Calculated properties

HSE06+D3(BJ) gives a La substitutional on Y (9-fold site) in Y2I3 in C2/m (1 out of 12) a calculated widest gap near the Fermi level of 0.992 eV and a calculated gap between filled and empty levels of 0.992 eV.
HSE12 gives LaGe2NbO8 in I-4 a calculated widest gap near the Fermi level of 4.609 eV and a calculated gap between filled and empty levels of 4.609 eV.
B1WC predicts that a Zn substitutional on Ga in GaAl2B2N5 in Imm2 (1 out of 5) (remark: doubtful: the run may have ended in a false, metastable or unconverged electronic or spin state) has a calculated widest gap near the Fermi level of 2.925 eV, a calculated gap between filled and empty levels of 0.000 eV, a net spin moment of the cell of 0.500 μB and a largest spin moment on one atom of 0.161 μB.
HSE06 hybrid DFT predicts that PbO (lead(II) oxide) in P4/nmm has a calculated widest gap near the Fermi level of 2.009 eV and a calculated gap between filled and empty levels of 2.009 eV. Experiment gives PbO (P4/nmm) a band gap of 1.9 eV (tetragonal alpha-PbO, optical measurement).